Within PET-OMat-S (machine-learned potential), Hf5N5O2 [C2/m] (-1.6% biaxial strain in the (001) plane) is found to have a volume per atom of 11.4 Å^3/atom. Within PBE, As4 C1 Mo1 W4 [P3m1, trigonal] is found to have a volume per atom of 15.0 Å^3/atom. Within PET-OMat-S (machine-learned potential), MnCo₂Pd intermetallic [P4mm, tetragonal] (uniaxial [110] strain of +3%) is found to have a volume per atom of 13.0 Å^3/atom. Nb1 S1 Te1 [P6̄m2, hexagonal] was studied in PBE+D3(BJ), where its volume per atom equals 21.5 Å^3/atom. Within PBEsol, Hf1 O6 Se2 Sn1 Zr2 [Fmm2, orthorhombic] is found to have a volume per atom of 15.3 Å^3/atom. As2 In3 Sb1 [P3m1, trigonal] was studied in PBEsol, where its volume per atom equals 30.1 Å^3/atom. Within MACE-MPA-0 (machine-learned potential), Ag3Zn3Sn2 [Pm] is found to have a volume per atom of 19.6 Å^3/atom. Within MACE-MPA-0 (machine-learned potential), VSe [Cmcm] (at 2 GPa) (remark: doubtful: it relaxed to a cell whose proportions differ from the given one's by over 8%) is found to have a volume per atom of 17.5 Å^3/atom. Measurements on VSe (P63/mmc) at ambient pressure find a volume of 16.59 Å³/atom (diffraction). P4 Si3 [P6₃/m, hexagonal] (under 2 GPa) was studied in PBE+D3, where its volume per atom equals 21.1 Å^3/atom. Within LDA, Ge1 Se2 Sn1 [P4mm, tetragonal] is found to have a volume per atom of 23.8 Å^3/atom. Within PBEsol, PtPdAu₂ intermetallic [P2/m, monoclinic] (uniaxial [100] strain of -0.75%) is found to have a volume per atom of 15.8 Å^3/atom. O4 Si1 Zr1 [I4̄m2, tetragonal] ((001) biaxial strain, ε = -1.2%) was studied in SevenNet-l3i5 (machine-learned potential), where its volume per atom equals 11.7 Å^3/atom. As measured, unstrained O4 Si1 Zr1 (I41/amd) has a volume of 10.99 Å³/atom (diffraction). Mn₂CuAuIn₈ intermetallic [P422, tetragonal] (uniaxial [110] strain of +1%) was studied in PBE, where its volume per atom equals 21.5 Å^3/atom. the calcium silver bismuth oxide Ca₂AgBiO₄ [Pmc2₁, orthorhombic] was studied in MACE-MPA-0 (machine-learned potential), where its volume per atom equals 15.8 Å^3/atom. the ruthenium cobalt silicide RuCo₃Si₈ [C2/m, monoclinic] (under 4.5 GPa) was studied in PBEsol, where its volume per atom equals 12.8 Å^3/atom. the palladium nickel indium antimonide Pd₃Ni₃In₂Sb₂ [Pmm2, orthorhombic] was studied in PET-OMat-S (machine-learned potential), where its volume per atom equals 17.8 Å^3/atom.